La₂Sr₃K₂O₇ (Immm), under uniaxial strain of +1.2% in the [100] direction / optB88-vdW / calculated band gap: 1.96 eV
WS2, sheet, +1% biaxial strain in its plane / revPBE / ionization potential: 5.56 eV
Ti₃GeO₈ (Cm), (100) biaxial strain, ε = +3% / DFT-PBEsol / electron effective mass: 0.82 m_e
rock salt zinc sulfide / DFT-PBEsol / formation energy: -0.56 eV/atom [measured: ZnS (F-43m): formation enthalpy -206.1 kJ/mol]
anatase TiO2 (I41/amd), -2.25% uniaxial strain along [001] / GFN1-xTB (tight binding) / energy relative to the unstrained cell: 1.207 meV/atom / uniaxial stress, positive in tension: -1.700 GPa
ZnCdMg₂Se₄ (P3m1) / DFT-r2SCAN / hole mass (harmonic mean over directions): 0.474 m_e
InAuSr₄N₂ (Amm2) / SevenNet-l3i5 (machine-learned potential) / formation energy: -0.58 eV/atom
Ti₂HfPb₃O₉ (P4mm) / SevenNet-l3i5 (machine-learned potential) / volume: 14.2 Å³/atom
Ti₂TaBa₃O₉ (P4/mmm), uniaxial strain ∥ [100]: -4.5%, transverse dimensions constant / revPBE / largest spin moment on one atom: 0.000 μB
La₃Cs₃Si₂I₄ (Cc) / DFT-PBE / formation energy: -0.94 eV/atom
Pt₂MoTaSe₈ (P6̄m2), under uniaxial strain of +0.8% in the [11̄00] direction / r2SCAN+rVV10 / calculated band gap: 0.00 eV
Y2Sc3N5 (R-3m), -0.75% biaxial strain in the (10-10) plane / DFT-PBEsol / volume: 12.3 Å³/atom
PbZn4Se5 (Imm2) / MACE-MPA-0 (machine-learned potential) / volume: 26.4 Å³/atom
GaInN₂ (P3m1) / PBE0 / calculated smallest direct gap: 1.953 eV [measured: In0.5Ga0.5N (alloy, wurtzite, P63mc): band gap 1.75 eV (film, 295 K, optical absorption)]
InGa₂P₂As (Imm2), uniaxial strain ∥ [100]: -2.4%, transverse dimensions constant / PBE+D3(BJ) / calculated band gap: 0.70 eV
chromium antimonide (P6₃/mmc), same cell size and shape as TiSb / DFT-PBE / density of states within about 0.2 eV of the Fermi level: 0.591 states/eV per atom / spin polarisation near the Fermi level: 66.32 % / largest spin moment on one atom: 3.078 μB [measured: unstrained CrSb (P63/mmc): ordered moment 2.5 μB (for Cr, 5 K, neutron powder diffraction)]
Al₂GaInP₄ (R3m), (0001) biaxial strain, ε = -3% / DFT-PBEsol (remark: without LO-TO splitting) / highest zone-center phonon: 472 cm-1
CuSiSb2 (P4/mmm), at 4 GPa / PET-OMAD-S (machine-learned potential) / volume: 18.6 Å³/atom
Zr₄HfC₂N₃ (Cm), (001) biaxial strain, ε = -2.4% / PET-MAD-S 1.6 (machine-learned potential) / volume: 12.0 Å³/atom
2H-LiNbS2 (P63/mmc) / DFT-PBE / static dielectric constant: 15.4
GeC₂O₆ (C222) / DFT-PBEsol (remark: doubtful) / hole mass (harmonic mean over directions): 2.175 m_e
Sn₃ZrS₈ (R3̄m), under uniaxial strain of -0.8% in the [0001] direction / DFT-PBE / hole mass (harmonic mean over directions): 1.054 m_e / energy relative to the unstrained cell: 0.338 meV/atom / uniaxial stress, positive in tension: -0.551 GPa
CoCu₂SiO₄ (Pmn2₁) / PBE+U / magnetic moment: 0.38 μB/atom
SnHfS₄ (P2₁/m) / GW (G₀W₀@PBE) / calculated smallest direct gap: 0.989 eV